First-principles data

1. Li$_{9}$P$_{2}$N [R$\bar{3}$m], +1.5% (10$\bar{1}$0) biaxial strain: optB86b-vdW calculated smallest direct gap 1.388 eV
2. TaKO$_{2}$S [P4/mmm], 5 GPa: GW (G0W0@PBE) calculated smallest direct gap 1.998 eV
3. ordered Mg$_{0.5}$Zn$_{0.5}$O [Pmn2$_{1}$], +1.6% (001) biaxial strain: GW (G0W0@PBE) calculated smallest direct gap 3.416 eV; vs experiment: Mg0.5Zn0.5O (alloy, P63mc): band gap 4.5 eV (film)
4. PtSn$_{4}$Se$_{10}$ [P$\bar{3}$m1], +2% uniaxial deformation along [11$\bar{2}$0]: r2SCAN+rVV10 (remark: doubtful: the gap is so narrow that the bands may be crossed or inverted) calculated smallest direct gap 1.121 eV
5. bismuth orthophosphate (BiPO$_{4}$) [Cmcm]: PBE+D3 calculated smallest direct gap 4.076 eV
6. TiSi7C8 [P3m1], -4.5% biaxial strain in the (0001) plane, other dimensions held: GFN1-xTB (tight binding) (remark: doubtful: the gap is so narrow that the bands may be crossed or inverted) calculated smallest direct gap 0.609 eV
7. ordered AlAs$_{0.5}$Sb$_{0.5}$ [R3m], -4.5% uniaxial deformation along [0001]: DFT (PBEsol) calculated smallest direct gap 0.402 eV
8. MnSiN2 [Pna21], spins alternating (001) planes: DFT (r2SCAN) calculated smallest direct gap 2.139 eV
9. pyrite-type HInO$_{2}$, P213 starting geometry: HSE06@PBE calculated smallest direct gap 3.491 eV; vs experiment: HInO2 (Pmn21): optical gap 3.7 eV (at an unstated temperature, by diffuse reflectance, on a powder)
10. YAl2GaN4 [Cmmm]: PBE0 calculated smallest direct gap 3.901 eV
11. orthorhombic perovskite barium metatitanate, -2.4% (001) biaxial strain: GW (G0W0@PBE) calculated smallest direct gap 3.913 eV; vs experiment: unstrained BaTiO3 (tetragonal, P4mm): smallest direct gap 3.13 eV (single crystal, 298 K, from k^2 extrapolation, optical absorption edge)
12. GeSb$_{2}$STe$_{3}$, 2D sheet, in-plane uniaxial ε = +1.5%, ⊥ shortest lattice translation: HSE03 calculated smallest direct gap 0.533 eV
13. LiBSe2 [P3m1], +3% biaxial strain in the (0001) plane: TASK calculated smallest direct gap 0.637 eV
14. MoSSe [P$\bar{6}$m2], -1.5% uniaxial deformation along [11$\bar{2}$0]: PBE+D3(BJ) calculated smallest direct gap 0.931 eV
15. Li4Cl3Br [Cmmm], -3% uniaxial strain along [100]: DFT (r2SCAN) calculated smallest direct gap 6.487 eV
16. ordered In$_{0.25}$Ga$_{0.25}$Al$_{0.5}$Sb [P3m1], -2% (0001) biaxial strain: PBE+D2 (remark: doubtful: the gap is so narrow that the bands may be crossed or inverted) calculated smallest direct gap 0.136 eV